{"formula": "Y7CoI12", "sg": "R-3", "xc": "r²SCAN+rVV10 shifted to the HSE06 gap", "ordinary refractive index at 589 nm": 2.00, "refractive index at 589 nm for light polarized along c": 2.45}
{"formula": "ThNd2PN5", "sg": "I4/mcm, tetragonal", "xc": "r²SCAN shifted to the HSE06 gap", "ordinary refractive index at 589 nm": 2.86, "refractive index at 589 nm for light polarized along c": 2.88}
{"formula": "C14H12N2O3", "sg": "P-1, triclinic", "xc": "r²SCAN+rVV10 shifted to the HSE06 gap", "n(589 nm) at 37° from the b axis": 1.61, "refractive index at 589 nm in a direction 8° from the a axis": 1.92, "refractive index at 40° from [001] at a wavelength of 589 nm": 2.13}
{"formula": "AlAsO4", "sg": "I-4, tetragonal", "xc": "r²SCAN shifted to the HSE06 gap", "ordinary refractive index at 589 nm": 1.53, "refractive index at 589 nm for light polarized along c": 1.52, "lab value": "AlAsO4 (P3121): refractive index 1.591 (at 589 nm, in the basal plane); AlAsO4 (alloy, P42/mnm): refractive index 1.95 (at 589 nm, along c)"}
{"formula": "C11H11Cl2N3O3", "sg": "P-1, triclinic", "xc": "r²SCAN+rVV10 shifted to the HSE06 gap", "n(589 nm) at 39° from the b axis": 1.52, "refractive index at 25° from [001] at a wavelength of 589 nm": 1.90, "refractive index at 589 nm in a direction 36° from the a axis": 2.15}
{"formula": "Cs2KRuO4", "sg": "I-4", "xc": "r²SCAN shifted to the HSE06 gap", "ordinary refractive index at 589 nm": 2.04, "refractive index at 589 nm for light polarized along c": 1.87}
{"formula": "C9H12N8", "sg": "P-1, triclinic", "xc": "r²SCAN+rVV10 shifted to the HSE06 gap", "refractive index at 589 nm in a direction 19° from the a axis": 1.53, "n(589 nm) at 32° from the b axis": 1.95, "refractive index at 16° from [001] at a wavelength of 589 nm": 1.99}
{"formula": "BiMn2SnO6", "sg": "P1", "xc": "r²SCAN+U shifted to the HSE06 gap", "refractive index at 47° from [001] at a wavelength of 589 nm": 2.23, "refractive index at 48° from [001] at a wavelength of 589 nm": 2.45, "refractive index at 589 nm in a direction 32° from the a axis": 2.51}
{"formula": "CuSrF4", "sg": "I4/mcm, tetragonal", "xc": "r²SCAN shifted to the HSE06 gap", "ordinary refractive index at 589 nm": 1.47, "refractive index at 589 nm for light polarized along c": 1.49}
{"formula": "C3H8BrNPd", "sg": "P21/c, monoclinic", "xc": "r²SCAN+rVV10 shifted to the HSE06 gap", "refractive index at 589 nm in a direction 53° from the a axis": 1.75, "refractive index for 589 nm light polarised parallel to the b-axis": 1.84, "refractive index at 26° from [001] at a wavelength of 589 nm": 2.02}
{"formula": "CaRaCl4", "sg": "P2/c, monoclinic", "xc": "r²SCAN+rVV10 shifted to the HSE06 gap", "refractive index at 31° from [001] at a wavelength of 589 nm": 1.70, "refractive index for 589 nm light polarised parallel to the b-axis": 1.71, "refractive index at 589 nm in a direction 40° from the a axis": 1.72}
{"formula": "C19H16FN3O", "sg": "P-1, triclinic", "xc": "r²SCAN+rVV10 shifted to the HSE06 gap", "n(589 nm) at 14° from the b axis": 1.58, "refractive index at 589 nm in a direction 29° from the a axis": 1.90, "refractive index at 29° from [001] at a wavelength of 589 nm": 2.36}
{"formula": "GdFePoO6", "sg": "P-31c", "xc": "r²SCAN+U shifted to the HSE06 gap", "ordinary refractive index at 589 nm": 2.24, "refractive index at 589 nm for light polarized along c": 2.12}
{"formula": "Fe2TlBr6Cl2", "sg": "P-3, trigonal", "xc": "r²SCAN+U+rVV10 shifted to the HSE06 gap", "ordinary refractive index at 589 nm": 3.03, "refractive index at 589 nm for light polarized along c": 2.94}
{"formula": "AuMnBr6", "sg": "C2/m, monoclinic", "xc": "r²SCAN+U+rVV10 shifted to the HSE06 gap", "refractive index at 589 nm in a direction 31° from the a axis": 1.75, "refractive index for 589 nm light polarised parallel to the b-axis": 3.63, "refractive index at 20° from [001] at a wavelength of 589 nm": 3.85}
{"formula": "LaCo2PaO6", "sg": "R-3", "xc": "r²SCAN+U shifted to the HSE06 gap", "ordinary refractive index at 589 nm": 2.04, "refractive index at 589 nm for light polarized along c": 1.99}
{"formula": "AuPtAgF6", "sg": "P-31c, trigonal", "xc": "r²SCAN shifted to the HSE06 gap + spin-orbit coupling", "ordinary refractive index at 589 nm": 2.24, "refractive index at 589 nm for light polarized along c": 2.10}
{"formula": "Ba2CaO2Cl2", "sg": "I4/mmm", "xc": "r²SCAN shifted to the HSE06 gap", "ordinary refractive index at 589 nm": 1.84, "refractive index at 589 nm for light polarized along c": 1.86}
{"formula": "MnF5", "sg": "Pnma, orthorhombic", "xc": "r²SCAN+U+rVV10 shifted to the HSE06 gap", "RI at 589 nm (along a)": 2.39, "refractive index for 589 nm light polarised parallel to the b-axis": 2.48, "refractive index at 589 nm for light polarized along c": 1.88}
{"formula": "ErPrK2Se4", "sg": "P2/m, monoclinic", "xc": "r²SCAN+rVV10 shifted to the HSE06 gap", "index of refraction at 589 nm for light polarized perpendicular to the ab-plane": 2.32, "refractive index for 589 nm light polarised parallel to the b-axis": 2.51, "RI at 589 nm (along a)": 2.52}
{"formula": "RuBiF6", "sg": "R-3, rhombohedral", "xc": "r²SCAN shifted to the HSE06 gap", "ordinary refractive index at 589 nm": 1.75, "refractive index at 589 nm for light polarized along c": 1.77}
{"formula": "MoMg3Cs2F12", "sg": "C2/m, monoclinic", "xc": "r²SCAN+U shifted to the HSE06 gap", "refractive index at 19° from [001] at a wavelength of 589 nm": 1.50, "refractive index for 589 nm light polarised parallel to the b-axis": 1.51, "refractive index at 589 nm in a direction 53° from the a axis": 1.52}
{"formula": "Na2BiCrF8", "sg": "Cmmm", "xc": "r²SCAN+U shifted to the HSE06 gap", "RI at 589 nm (along a)": 1.57, "refractive index for 589 nm light polarised parallel to the b-axis": 1.50, "refractive index at 589 nm for light polarized along c": 1.57}
{"formula": "Sr2SnS5", "sg": "P21212", "xc": "r²SCAN shifted to the HSE06 gap", "RI at 589 nm (along a)": 2.56, "refractive index for 589 nm light polarised parallel to the b-axis": 2.59, "refractive index at 589 nm for light polarized along c": 2.49}